Simulation summary

DFT-PBE run on PtAu (P4/mmm) finished: density of states N(E) averaged over approximately E_F ± 0.2 eV = 0.790 states/eV per atom, Fermi velocity averaged over the Fermi surface = 5.205 10⁵ m/s, Drude plasma energy ħω_p averaged over directions = 7.012 eV, intraband plasma energy for polarisation parallel to the basal plane = 7.224 eV, free-carrier plasma energy in the c direction = 6.568 eV, ρ_0λ averaged over transport directions = 7.380 10⁻¹⁶ Ω m²
DFT-PBEsol run on D022 TaAl3 (I4/mmm) finished: density of states N(E) averaged over approximately E_F ± 0.2 eV = 0.157 states/eV per atom, Fermi velocity averaged over the Fermi surface = 3.499 10⁵ m/s, Hill-averaged shear modulus G_H = 109.7 GPa, Young's modulus (Voigt–Reuss–Hill average) = 260.5 GPa, elastic stiffness c11 = 259.9 GPa, elastic stiffness c12 = 102.6 GPa
DFT-PBEsol run on ZrSiC2 (R3m), at 20 GPa finished: computed band gap = 0.86 eV
DFT-r2SCAN run on rock-salt ZrN (Fm3̄m), at 16 GPa finished: density of states N(E) averaged over approximately E_F ± 0.2 eV = 0.304 states/eV per atom, Fermi velocity averaged over the Fermi surface = 10.97 10⁵ m/s, Drude plasma energy ħω_p averaged over directions = 9.292 eV, ρ_0λ averaged over transport directions = 6.428 10⁻¹⁶ Ω m² [observed: ZrN (Fm-3m): plasma energy = 8.07 eV (film, 295 K, Drude-Lorentz fit to published optical spectra)]
GW (G0W0 from PBE) run on zinc-blende InP (F-43m), +0.75% biaxial strain in the (111) plane finished: computed lowest direct band-gap energy E_dir = 1.045 eV [observed: unstrained InP (zincblende, F-43m): band gap = 1.34 eV (300 K, direct)]
DFT-PBEsol run on tetragonal PbTiO3 (P4mm) finished: elastic stiffness c33 = 43.46 GPa, elastic stiffness c44 = 54.54 GPa, Poisson's ratio (Voigt–Reuss–Hill average) = 0.259, polycrystalline P-wave velocity = 4.021 km/s, isotropic aggregate V_S = 2.294 km/s, Debye temperature from elastic constants = 325.4 K [observed: C33 = 66 GPa (tetragonal), C44 = 69 GPa (tetragonal), Poisson's ratio = 0.2 (tetragonal perovskite), Debye temperature = 337 K (polycrystal, calorimetric, specific heat)]
PET-MAD-S 1.6 (machine-learned potential) run on hcp Re (P63/mmc), +2.4% biaxial strain in the (0001) plane finished: strain-induced change in total energy = 23.33 meV/atom, direction-averaged in-plane stress σ_ip (positive for tension) = 10.60 GPa
DFT-PBEsol run on cubic BaF₂, at 4 GPa (remark: without LO-TO splitting) finished: highest-frequency Γ mode without LO–TO splitting = 268 1/cm [observed: BaF2 (fluorite, Fm-3m) at ambient pressure: highest zone-centre phonon = 240.9 cm⁻¹ (single crystal, 300 K, Raman spectroscopy)]
DFT-PBEsol run on LiCu₂P₂ (I4/mmm) finished: enthalpy of formation = -0.36 eV per atom
HSE06+D3(BJ) run on zinc-blende BeSe, at 12 GPa finished: computed band gap = 3.17 eV [observed: BeSe (F-43m) at ambient pressure: band gap = 4.0 eV]
DFT-PBEsol run on Ba₂SrAl₃Si₃H₃ (R3) finished: volume per atom = 19.7 Å^3/atom
EAM (force field) run on Pt (Fm-3m), -1.6% uniaxial strain along [110] finished: strain-induced change in total energy = 1.386 meV/atom, uniaxial stress (+ tensile, − compressive) = -1.908 GPa
DFT (LDA) run on ordered Ga₀.₇₅Al₀.₂₅P (P4̄3m) finished: conduction-band effective mass = 0.31 m0
DFT-PBEsol run on rock-salt ScSe (Fm3̄m) (remark: doubtful) finished: electron-phonon coupling parameter = 1.106, mean free path l_e of conduction electrons at 300 K = 2.033 nm
DFT-PBEsol run on rock-salt CsH (Fm3̄m) finished: Hill-averaged shear modulus G_H = 7.50 GPa, Young's modulus (Voigt–Reuss–Hill average) = 18.02 GPa, elastic stiffness c11 = 26.29 GPa, elastic stiffness c12 = 1.96 GPa, elastic stiffness c44 = 5.36 GPa
PET-MAD-S 1.6+D3(BJ) (machine-learned potential) run on BaHgO₂ (R3̄m), -1.5% (0001) biaxial strain finished: volume per atom = 23.1 Å^3/atom [observed: unstrained BaHgO2 (P6322): volume = 20.59 Å³/atom (diffraction)]
DFT (LDA) run on CoB (Pnma) (remark: doubtful: the average over energy may be far from the value at the Fermi level itself, and can even change the other way) finished: density of states N(E) averaged over approximately E_F ± 0.2 eV = 0.184 states/eV per atom
LAK run on KI (Fm3̄m) finished: volume per atom = 43.9 Å^3/atom [observed: volume = 44.09 Å³/atom (diffraction)]
DFT-r2SCAN run on Ru2CuAl (Pmm2) finished: bulk modulus = 225 GPa
LDA (VWN) run on Ti2CGe MAX phase (P63/mmc), -0.75% uniaxial strain along [0001] finished: density of states N(E) averaged over approximately E_F ± 0.2 eV = 0.396 states/eV per atom
DFT-PBEsol run on TaAg₃ (Pm3̄m) finished: lowest optical phonon frequency at Γ (imaginary shown as negative) = 73.62 1/cm
DFT (LDA) run on 3R-CuAlO₂ finished: computed band gap = 2.12 eV
PET-MAD-S 1.6 (machine-learned potential) run on MgBe₂N₂ (P3̄m1), at 3 GPa finished: Tr(κ_L)/3 at 300 K = 41.94 W/(m K), κ_L perpendicular to c at 300 K = 48.36 W/(m K), κ_L along the c axis at 300 K = 29.09 W/(m K), mean κ_lat of the monoisotopic crystal at T = 300 K = 44.23 W/(m K)
PET-OMat-S (machine-learned potential) run on Mg₃PbSe₄ (Pm3̄m) finished: enthalpy of formation = -0.96 eV per atom